tetragonal MgPbO2 (No. 99), 2D sheet, 1-layer-thick film
functional: PBE+D3(BJ)
heat of formation: -1.6 eV/atom

rhombohedral Al7AsSb6 (No. 160)
functional: PET-OMAD-S (machine-learned potential)
single-crystal elastic constant C44: 26.03 GPa
Poisson's ratio (Voigt–Reuss–Hill average): 0.264
estimated Vickers hardness (empirical correlation): 4.449 GPa

trigonal Ge2SiC (No. 156)
functional: DFT-LDA
average DOS within approximately ±0.4 eV of the Fermi level: 0.141 states/eV per atom

monoclinic ordered Mg0.5Zn0.5Cl2 (No. 12)
functional: PBE+D3(BJ)
compression modulus: 24 GPa

SnSi3 (Fmm2), (010) surface, 9.6 Å film, hydrogen-capped
functional: DFT (PBEsol)
EA: 3.8 eV

tetragonal LiCu3 (No. 139)
functional: DFT (PBE)
average volume per atom: 12 Å^3/atom

tetragonal TaSiAs (No. 129), neutral silicon-on-tantalum antisite (Si_{Ta}), 24 atoms per supercell
functional: DFT (PBE)
average DOS within approximately ±0.4 eV of the Fermi level: 0.313 states/eV per atom

Al5BN6 (R3), neutral B interstitial, 48-atom cell
functional: DFT (PBEsol)
computed width of the largest electronic gap close to EF: 1.453 eV
computed energy of the lowest unoccupied state relative to the highest occupied state: 0.828 eV

FeCl2 (P42/mnm)
functional: MACE-MPA-0 (machine-learned potential)
remark: not the ground state
average volume per atom: 22 Å^3/atom
measured: FeCl2 (R-3m): volume = 21.91 Å³/atom (diffraction)

GaAlN2 (P3m1), (11-20) surface, 7.9 Å film
functional: DFT (PBEsol)
EA: 3.6 eV

rhombohedral TiHf3C3N (No. 160), neutral hafnium monovacancy (V_{Hf}) (site 1 of 3), 32 atoms per supercell
functional: DFT-LDA
average DOS within approximately ±0.4 eV of the Fermi level: 0.248 states/eV per atom

wurtzite-derived MgGeN2(100) slab, 5.5 Å thick film
functional: DFT (PBEsol)
average distance from each atom to its closest neighbor: 1.827 Å
geometric slab thickness excluding atomic radii: 3.755 Å
minimum interatomic distance: 1.766 Å

trigonal CsRbHfF6 (No. 156)
functional: DFT (PBE)
computed energy band gap: 7.1 eV

tetragonal SrGa4 (No. 139)
functional: PET-OMat-S (machine-learned potential)
heat of formation: -0.4 eV/atom

AlPS4 (I-4), (100) surface, 8.3 Å film
functional: DFT-LDA
EA: 4.7 eV

rhombohedral ZnSnBi2(11-20) slab (No. 160), 9.2 Å thick film
functional: DFT (r2SCAN)
remark: doubtful
average DOS within approximately ±0.2 eV of the Fermi level: 0.111 states/eV per atom

1T-PtSe2 (P-3m1), sheet, 3 layers
functional: DFT-LDA
remark: doubtful
average DOS within approximately ±0.2 eV of the Fermi level: 0.180 states/eV per atom

orthorhombic Cs2NiPd2Se4 (No. 69)
functional: DFT (PBE)
electron effective mass: 0.86 m₀

rhombohedral Rh2O3(0001) slab (No. 167), 4.7 Å thick film
functional: DFT (PBE)
surface formation energy: 1.2 J/m^2

GeSiO4 (P21/c), (001) surface, 4.7 Å film
functional: PBEsol+D3
EA: 3.9 eV

orthorhombic Fe3Co(010) slab (No. 65), 8.1 Å thick film
functional: DFT (PBEsol)
average DOS within approximately ±0.2 eV of the Fermi level: 0.902 states/eV per atom
spin polarization P close to the Fermi level: -48.53 %
highest spin magnetic moment among all atomic sites: 2.753 Bohr magnetons

monoclinic AlTaO4 (No. 12), neutral tantalum-on-aluminum antisite (Ta_{Al}), supercell size: 36 atoms, reference: pure elements
functional: DFT (PBEsol)
E_f: 3.1 eV

Ni3Fe (I4/mmm), (100) surface, 7.1 Å film
functional: DFT (PBE)
surface formation energy: 2.3 J/m^2

high-temperature tetragonal NbPO5
functional: PBE0@PBE
computed width of the largest electronic gap close to EF: 6.079 eV
computed energy of the lowest unoccupied state relative to the highest occupied state: 6.079 eV